## B2 TmCd
RPBE results
lattice constant a: 3.744 Å
lab value: a = 3.663 Å (CsCl type, 298 K)

## half-Heusler ZrNiSn
DFT-r2SCAN results
lattice constant a: 6.114 Å
lab value: a = 6.121 Å (powder XRD)